Calculated properties

Compound  Space group  Theory  Remark  Result  expt.
ordered SnS₁.₅Se₀.₅  P3m1, no. 156  r2SCAN+D3(BJ)  -  mean atomic volume 24 Å^3/atom  -
ordered W₀.₅Mo₀.₅S₂  R3m, no. 160  GFN1-xTB (tight binding)  doubtful: it relaxed to a cell whose proportions differ from the given one's by over 8%  computed Eg (direct) 1.187 eV  W0.5Mo0.5S2 (alloy, P63/mmc): smallest direct gap 1.85 eV (photoluminescence)